{"formula": "AlInMnNi", "sg": "P4/mmm", "case": "2 + 2 superlattice", "xc": "PBE", "net magnetic moment μ [μ_B/atom]": 0.65}
{"formula": "orthorhombic Al₃InAs₂P₂", "sg": "#25", "case": "superlattice with 2/2 periodicity", "xc": "r2SCAN", "directionally averaged hole effective mass (harmonic mean) [m0]": 0.284}
{"formula": "monoclinic ZnMgSrN₂", "sg": "#13", "case": "superlattice with 2/2 periodicity", "xc": "PET-OMat-S (machine-learned potential)", "volume per atom [Å3/atom]": 14.3}
{"formula": "GaS", "case": "two-dimensional structure", "xc": "LDA", "ionisation energy [eV]": 6.41}
{"formula": "hexagonal SnCu₃", "sg": "#194", "xc": "PBE", "volume per atom [Å3/atom]": 14.7, "measured": "SnCu3 (Cmcm): volume 14.29 Å³/atom (293 K, diffraction)"}
{"formula": "InTe", "case": "sheet", "xc": "LDA", "ionisation energy [eV]": 5.62}
{"formula": "orthorhombic Li₂ClBr", "sg": "#26", "xc": "PBE+D3", "calculated electronic band gap [eV]": 5.35}
{"formula": "hexagonal Re₆WMo", "sg": "#187", "case": "superlattice with 1/1 periodicity", "xc": "LDA", "remark": "doubtful: it includes the strain energy of another functional's geometry", "ΔEf [eV per atom]": 0.14}
{"formula": "Li2BiSbS4", "sg": "Pmma", "case": "2 + 2 superlattice", "xc": "r2SCAN", "calculated electronic band gap [eV]": 0.00}
{"formula": "trigonal Sn₂SiGeC₄", "sg": "#156", "case": "superlattice with 2/2 periodicity", "xc": "PET-OMat-S (machine-learned potential)", "volume per atom [Å3/atom]": 13.9}
{"formula": "Pb4TeSSe2", "sg": "P21/m", "case": "2 + 2 superlattice", "xc": "PBEsol", "calculated electronic band gap [eV]": 0.26}
{"formula": "CdHgZn2S2Se2", "sg": "P3m1", "case": "1 + 1 superlattice", "xc": "Stillinger-Weber (force field)", "volume per atom [Å3/atom]": 23.9}
{"formula": "trigonal GaIn₂Sb₃", "sg": "#156", "xc": "PBEsol", "density of states within about 0.4 eV of the Fermi energy [states/eV per atom]": 0.065}
{"formula": "orthorhombic SiGe", "sg": "#51", "case": "superlattice with 4/4 periodicity", "xc": "GFN1-xTB (tight binding)", "shear modulus (VRH average) [GPa]": 40.18, "Young's modulus (Voigt–Reuss–Hill average) [GPa]": 103.1}
{"formula": "PdPtSi2", "sg": "P21/m", "case": "1 + 1 superlattice", "xc": "PBE", "remark": "doubtful: it includes the strain energy of another functional's geometry", "ΔEf [eV per atom]": -0.58}
{"formula": "trigonal Bi₂AlGa", "sg": "#156", "xc": "r2SCAN+D4", "density of states within about 0.4 eV of the Fermi energy [states/eV per atom]": 0.046}
{"formula": "tetragonal Sn₂CSi", "sg": "#115", "xc": "PET-OMAD-S (machine-learned potential)", "ΔEf [eV per atom]": 0.62}
{"formula": "trigonal VGeSe₄", "sg": "#164", "case": "superlattice with 1/1 periodicity", "xc": "PBE+D3(BJ)", "remark": "doubtful: the average over energy may be far from the value at the Fermi level itself, and can even change the other way", "density of states within about 0.4 eV of the Fermi energy [states/eV per atom]": 0.503}
{"formula": "Ga₂SeS", "case": "two-dimensional structure, bilayer, 180° twist, S above a hollow site", "xc": "LDA", "remark": "doubtful", "E_vac − E_CBM [eV]": 4.21}
{"formula": "monoclinic NiPdSe₄", "sg": "#10", "xc": "LDA", "density of states within about 0.4 eV of the Fermi energy [states/eV per atom]": 0.442}
{"formula": "PtS2", "case": "sheet, two layers, turned 180°, S over a deeper S", "xc": "rev-vdW-DF2", "bilayer E_bind per unit area [J m-2]": 0.351}
{"formula": "trigonal Zn₂CdMgO₄", "sg": "#156", "case": "superlattice with 1/1 periodicity", "xc": "HSE06", "calculated electronic band gap [eV]": 1.88}
{"formula": "CoBr₂", "case": "two-dimensional structure, 2L, θ = 0°, Br aligned over a deeper Br atom", "xc": "vdW-DF2", "net magnetic moment μ [μ_B/atom]": 1.00}
{"formula": "monoclinic GaAlNP", "sg": "#6", "case": "superlattice with 3/3 periodicity", "xc": "PBE", "density of states within about 0.4 eV of the Fermi energy [states/eV per atom]": 0.072}
{"formula": "trigonal GaAgSeTe", "sg": "#156", "xc": "PET-OMat-S (machine-learned potential)", "ΔEf [eV per atom]": -0.15}
{"formula": "trigonal SnPdNiAu", "sg": "#156", "xc": "WC", "density of states within about 0.4 eV of the Fermi energy [states/eV per atom]": 0.512}
{"formula": "orthorhombic ZnHgSeTe", "sg": "#25", "xc": "PBEsol", "ΔEf [eV per atom]": -0.34}
{"formula": "monoclinic PtPdGeSi", "sg": "#7", "case": "superlattice with 2/2 periodicity", "xc": "PBE", "density of states within about 0.4 eV of the Fermi energy [states/eV per atom]": 0.297}
{"formula": "ScAlIn2N4", "sg": "P2/c", "case": "2 + 2 superlattice", "xc": "LDA", "remark": "doubtful: it includes the strain energy of another functional's geometry", "ΔEf [eV per atom]": -0.90}
{"formula": "BaSrHf2O6", "sg": "Fm-3m", "xc": "PBE", "ΔEf [eV per atom]": -3.39}
{"formula": "tetragonal SnHfLaKO₆", "sg": "#99", "case": "superlattice with 1/1 periodicity", "xc": "MACE-MPA-0+D3(BJ) (machine-learned potential)", "elastic-constant Debye temperature TD [K]": 499.2}
{"formula": "SnZnTe2", "case": "sheet, two layers, turned 180°, Te over Te", "xc": "PBE+D3(BJ)", "calculated electronic band gap [eV]": 0.30}